hafnium diselenide (HfSe$_{2}$) (space group R$\bar{3}$m)
functional: HSE06+D3(BJ)
computed smallest direct gap: 2.212 eV
lab value: HfSe2 (1T, P-3m1): smallest direct gap = 2.02 eV (reflectivity)

MoVIr2 (space group P4/mmm)
functional: PBEsol
elastic constant C13: 245.2 GPa
elastic constant C33: 478.4 GPa
elastic constant C44: 198.0 GPa
Drude plasma energy (mean over directions): 7.245 eV
Drude plasma energy (in the basal plane): 7.689 eV
Drude plasma energy (along c): 6.262 eV

Mg$_{3}$Te$_{2}$Cl$_{2}$ (space group I2$_{1}$3)
functional: r2SCAN
density: 3.733 g/cm³
mean distance to the nearest neighbour: 2.598 Å
lattice constant a: 8.921 Å
mean distance from the Mg site to its 4 nearest neighbours: 2.686 Å

ordered In$_{0.5}$Al$_{0.5}$P$_{0.25}$Sb$_{0.75}$ (space group R3m)
functional: vdW-DF-C09
density of states within about 0.2 eV of the Fermi level: 0.052 states/eV per atom

CaMn2As2 (space group P-3m1), +3% biaxial strain in the (0001) plane, other dimensions held
functional: PBEsol
remark: not the ground state
net magnetic moment: 1.00 μB/atom

RbMg4PAs2 (space group P4/mmm)
functional: PBEsol
volume: 24.9 Å³/atom

ruthenium (Ru) (space group R$\bar{3}$m)
functional: rev-vdW-DF2
volume: 13.7 Å³/atom
lab value: Ru (P63/mmc): volume = 13.55 Å³/atom (diffraction)

Be2CdSe2Te (space group Cmc21)
functional: r2SCAN+D4
volume: 21.8 Å³/atom

ordered In$_{0.5}$Al$_{0.5}$Pb (space group P4/mmm)
functional: PET-MAD-S 1.6 (machine-learned potential)
lowest optical phonon at the zone centre (negative if imaginary): 25.11 cm⁻¹

InAl$_{5}$AsSb$_{5}$ (space group P3m1), P = 6 GPa
functional: PBEsol
remark: without LO-TO splitting
highest zone-center phonon frequency: 391 cm-1

greenockite (cadmium sulfide)
functional: r2SCAN
lattice constant a: 4.164 Å
lattice constant c: 6.765 Å
density: 4.723 g/cm³
mean distance to the nearest neighbour: 2.544 Å
shortest distance from S to its first shell of neighbours: 2.544 Å
longest distance from S to its first shell of neighbours: 2.550 Å
lab value: a = 4.137 Å (hexagonal), density = 4.8 g/cm³ (greenockite, specific gravity of mineral)

Cs$_{2}$OsO$_{2}$F$_{4}$ (space group C2/m), uniaxial [001] strain of +1.2%
functional: r2SCAN
static dielectric constant: 7.4

ScNi4Ga (space group F-43m)
functional: HSE06
volume: 12.6 Å³/atom

LuNiAs (space group P6$_{3}$/mmc)
functional: PBEsol+DMFT
largest lasting moment of a d shell in the paramagnet: 0.017 μB
largest instantaneous moment of a d shell: 0.959 μB
mass enhancement of the quasiparticles: 1.063

4H-silicon carbide (space group P6$_{3}$mc)
functional: HSE06
computed band gap: 3.17 eV
lab value: band gap = 3.26 eV (4H, below 5 K)

ordered Sr$_{0.5}$Ca$_{0.5}$N$_{2}$ (space group C2)
functional: LAK
density of states within about 0.2 eV of the Fermi level: 0.435 states/eV per atom

ordered Mg$_{0.25}$Cd$_{0.25}$Zn$_{0.5}$Se$_{0.5}$S$_{0.5}$ (space group C2), -1.5% (001) biaxial strain
functional: PBEsol
lowest optical phonon at the zone centre (negative if imaginary): 62.07 cm⁻¹

ordered Cs$_{0.5}$K$_{0.5}$Br (space group R$\bar{3}$m), P = 1 GPa
functional: PBEsol
lowest optical phonon at the zone centre (negative if imaginary): 68.14 cm⁻¹

ZrHfRu (space group I4mm)
functional: PBEsol
elastic constant C13: 104.2 GPa
elastic constant C33: 223.5 GPa
elastic constant C44: 71.33 GPa
Drude plasma energy (mean over directions): 4.560 eV
Drude plasma energy (in the basal plane): 5.110 eV
Drude plasma energy (along c): 3.189 eV

LuAl$_{2}$N$_{3}$ (space group Imm2)
functional: PBEsol
computed band gap: 2.13 eV

AlBiO$_{2}$ (space group C2/m)
functional: optB88-vdW
density of states within about 0.4 eV of the Fermi level: 0.143 states/eV per atom

Mg2Ni3Si (space group R-3m)
functional: LDA
density of states within about 0.2 eV of the Fermi level: 0.372 states/eV per atom

Na$_{2}$CaSbH (space group P4/mmm)
functional: r2SCAN
mean electron effective mass: 0.39 m_e

Au2CdSiSe3Te (space group Cm)
functional: r2SCAN
mean electron effective mass: 0.15 m_e